Calculated properties

When RuCuAl₄(101) surface (#123) (6.7 Å thick) is calculated with r²SCAN (remark: doubtful), the density of states N(E) averaged over approximately E_F ± 0.2 eV is 0.503 states/eV per atom.
When the (100) surface plane of Au (gold) (#139) (15.2 Å thick) is calculated with RPBE (remark: doubtful: it includes the strain energy of another functional's geometry), the surface energy γ is 0.67 J/m^2. When Au (fcc, Fm-3m) is measured, the mean surface energy is 1.4 J/m².
When ordered In₀.₂Ga₀.₈Sb (#8) is calculated with GGA-PBE, the length of lattice vector a is 7.717 Å, the length of lattice vector b is 4.455 Å and the c-axis length is 18.39 Å.
When a N(O) center in CuBiOTe (#129) (dopant: N, 25%) is calculated with r²SCAN, the length of lattice vector a is 4.024 Å, the c-axis length is 9.956 Å, the ⟨d⟩ from the doped site to its 4 NNs is 2.280 Å and the atomic volume change ΔΩ/Ω_0 is 2.968 %.
We ran GGA-PBE on the (11-20) surface of delta-WN (P-6m2) (5.7 Å film) and found that its average nearest-neighbor distance is 2.106 Å, its slab thickness between the outermost nuclei is 4.134 Å and its shortest interatomic distance is 2.087 Å.
When an isolated sheet of BiSbSeTe₂ (#10) (thickness of 2 layers) is calculated with PBE+D3, the electron affinity χ is 4.46 eV.
When Sn substituting for Al in GaAlAs2 (P-4m2) (under +2% of biaxial strain in the (001) plane, 1 in 8) is calculated with r²SCAN (remark: doubtful: it includes the strain energy of another functional's geometry), the energy of substitution is 1.97 eV.
When Co₃Pd (#44) is calculated with MACE-MPA-0 (machine-learned potential), the lowest optical phonon frequency at Γ (imaginary shown as negative) is 100.2 cm^-1.
We ran MS2 on TaNbCN (#6) and found that its density of states N(E) averaged over approximately E_F ± 0.4 eV is 0.514 states/eV per atom.
We ran GGA-PBE on the (010) surface of orthorhombic BaF2 (Pnma) (8.2 Å film) and found that its surface energy γ is 0.42 J/m^2. In the lab, BaF2 (Fm-3m) shows a surface energy of 0.28 J/m² (single crystal, solid-vapour).
We ran GGA-PBE on FeB-type YNi (#62) and found that its mean atomic volume is 20.3 Å³/atom. Measurements on it find a volume of 20.34 Å³/atom (diffraction).
We ran r2SCAN+rVV10 on an isolated sheet of SnBiSbTe₄ (#160) (number of layers: 1) (remark: doubtful) and found that its ionization potential is 5.17 eV.
When a neutral V(In) center in a sheet of GeIn₂Te₄ (supercell size: 28 atoms) is calculated with GGA-PBEsol (remark: doubtful), the workfunction is 5.16 eV.
When ordered Si₁.₅Sn₀.₅C (#156) is calculated with rev-vdW-DF2, the density of states N(E) averaged over approximately E_F ± 0.2 eV is 0.056 states/eV per atom.
We ran PET-MAD-S 1.6+D3(BJ) (machine-learned potential) on an isolated sheet of BiSb₃Se₃Te₃ (#8) (number of layers: 1) and found that its ΔH_f is -0.17 eV atom⁻¹.
We ran GGA-PBE on the (001) surface of TaNi3 (Pmmn) (9.1 Å film) and found that its workfunction is 4.38 eV.
When the (100) surface of WTiO4 (I-4m2) (7.8 Å film) is calculated with WC (remark: doubtful: it includes the strain energy of another functional's geometry), the surface energy γ is 1.09 J/m^2.
When InGaAl₂P₄(112̄0) surface (#156) (9.8 Å thick) is calculated with HSE06@PBE, the electron affinity χ is 3.67 eV.
We ran DFT-LDA on TaMoSe₂Te₂ (#187) (remark: doubtful) and found that its density of states N(E) averaged over approximately E_F ± 0.4 eV is 0.518 states/eV per atom.
When AlGaV₂Se₈ (#5) is calculated with r²SCAN (remark: doubtful: it includes the strain energy of another functional's geometry), the ΔE_mix vs. I4̄ GaVSe₄ and I4̄ AlVSe₄ is -0.300 meV per atom.
When a neutral Ga-on-Al antisite in Cu2GaAlSe4 (I-4) (32-atom cell) is calculated with GGA-PBEsol, the average outward breathing displacement of the defect's nearest neighbours is 0.019 Å and the largest displacement of a host atom is 0.022 Å.
We ran PBE+D3(BJ) on Bi substituting for Se in Se (P3121) (1 in 27) and found that its calculated energy gap between occupied and unoccupied states is 0.000 eV and its calculated width of the largest electronic gap close to E_F is 0.302 eV. Experiment gives undoped Se (P3121) a band gap of 1.8 eV (0 K).
When SnSi₁₁ (#25) is calculated with GGA-PBEsol, the mean atomic volume is 21.1 Å³/atom.
We ran GGA-PBE on the (100) surface of LiSnSb (Cmc21) (8.5 Å film) (remark: doubtful: it includes the strain energy of another functional's geometry) and found that its surface energy γ is 0.34 J/m^2.
When the (111) surface of GdPt3 (Pm-3m) (7.1 Å film) is calculated with GGA-PBE, the net magnetic moment μ is 1.78 Bohr magnetons per atom.
When scheelite-type lutetium orthovanadate(001) surface (8.2 Å thick) is calculated with GGA-PBEsol, the electron affinity χ is 4.88 eV.
When ST12 germanium(001) surface (9.0 Å thick hydrogen-passivated film) is calculated with PET-OMat-S (machine-learned potential), the surface energy referenced to the bulk and molecular H₂ is 0.368 J/m^2.
We ran rev-vdW-DF2 on the (10-10) surface of ZrTi2N3 (P-3m1) (10.7 Å film) (remark: doubtful: it includes the strain energy of another functional's geometry) and found that its surface energy γ is 2.93 J/m^2.
We ran GGA-PBEsol on a thin (110)-oriented layer of NbO (niobium monoxide) (about 8 Å thick, with antimony in place of the outermost niobium) and found that its calculated VBM–CBM gap is 0.00 eV.
We ran GGA-PBEsol on TiNiGe(100) surface (#62) (12.3 Å thick) and found that its surface energy γ is 2.53 J/m^2.
We ran GGA-PBE on ordered Ga₀.₂₅Al₀.₇₅As (#12) (-1.2% biaxial strain in the (112̄0) plane) and found that its density of states N(E) averaged over approximately E_F ± 0.4 eV is 0.291 states/eV per atom.
When a neutral Liᵢ center in B1 cadmium sulfide (32-atom host supercell, Cd-rich regime) is calculated with MACE-MPA-0+D3(BJ) (machine-learned potential), the formation energy is -1.04 eV.